DFT results

## Ni₂Ge₃ (C2/c, monoclinic)
DFT-PBEsol results
volume: 15.0 Å³/atom

## CuWS₄ (P2/c, monoclinic)
DFT-r2SCAN results
density of states within about 0.4 eV of the Fermi level: 0.475 states/eV per atom

## VCu₇ (Fm-3m, cubic)
MACE-MPA-0 (machine-learned potential) results
remark: without LO-TO splitting
highest zone-center phonon: 248 cm-1

## Ta₇Li₆ (R-3m, rhombohedral)
PET-OMAD-S (machine-learned potential) results
formation energy: 0.42 eV/atom

## VHf3S4Te4 (P3m1), +2.4% shear strain between [11-20] and [0001]
mBEEF results
calculated band gap: 0.00 eV

## Mg₃CuO₄ (Cmmm, orthorhombic)
WC results
remark: doubtful: it includes the strain energy of another functional's geometry
formation energy: -2.32 eV/atom

## YGe₃ (I4/mmm, tetragonal)
MACE-MPA-0 (machine-learned potential) results
shear modulus (Hill average): 24.42 GPa
Young's modulus (Hill average): 64.29 GPa
elastic constant C11: 67.56 GPa
elastic constant C12: 49.95 GPa
elastic constant C13: 48.32 GPa
elastic constant C33: 107.6 GPa

## Li₂TlNbO₄ (I-42m, tetragonal)
RPA@r2SCAN results
formation energy: -2.16 eV/atom

## Kr (Fm-3m, cubic), P = 8 GPa
rVV10 results
remark: doubtful
hole mass (harmonic mean over directions): 0.903 m_e

## MgBi₂O₆ (P-31m, trigonal)
DFT-PBEsol results
remark: doubtful: the gap is so narrow that the bands may be inverted
hole mass (harmonic mean over directions): 3.461 m_e

## Ge₂H₄O₂SSe (Pc, monoclinic)
r2SCAN+D3(BJ) results
hole mass (harmonic mean over directions): 1.125 m_e

## C₄H₄I₂HgN₂ (C2/c, monoclinic)
rVV10 results
volume: 16.7 Å³/atom

## PbBiSbB2O7 (R3)
DFT-r2SCAN results
formation energy: -1.85 eV/atom

## Mn₄GeC₂As (P-6m2, hexagonal)
vdW-DF2 results
formation energy: 0.04 eV/atom

## SrInVF6 (P312)
DFT-r2SCAN results
volume: 18.3 Å³/atom

## RuVMo2N2 (Amm2)
DFT-HSE06 results
formation energy: -0.20 eV/atom

## GaBSi₄As₂ (I-4, tetragonal)
PET-MAD-S 1.6 (machine-learned potential) results
lowest optical phonon at the zone centre (negative if imaginary): 134.3 cm⁻¹

## Sr₂Pd₃CuBi₄ (P-4m2, tetragonal)
LAK results
density of states within about 0.2 eV of the Fermi level: 0.425 states/eV per atom

## Cs₂PdS₂ (Cmc2₁, orthorhombic)
DFT-r2SCAN results
hole mass (harmonic mean over directions): 1.456 m_e

## Pb₇Se₃Te₄ (R-3m, rhombohedral), R-3m ordering, 43% unlike pairs
MACE-MPA-0 (machine-learned potential) results
elastic Debye temperature: 169.9 K

## ZrTiSnS6 (P3m1)
B3LYP results
calculated band gap: 1.68 eV

## Zr₂NbFe₂ (Immm, orthorhombic)
DFT-PBEsol results
bulk modulus: 168 GPa

## YTiPt₆ (P4/mmm, tetragonal), strained +2.25% in shear between [110] and [001]
r2SCAN+SOC results
calculated band gap: 0.00 eV

## CB₄Cl₆O (R3m, rhombohedral)
HSE06+D3 results
lattice constant a: 11.22 Å
lattice constant c: 7.609 Å
density: 1.705 g/cm³
mean distance to the nearest neighbour: 1.613 Å
shortest distance from B to its first shell of neighbours: 1.503 Å
longest distance from B to its first shell of neighbours: 1.749 Å
lab value: a = 11.15, c = 7.586 Å (292 K, diffraction)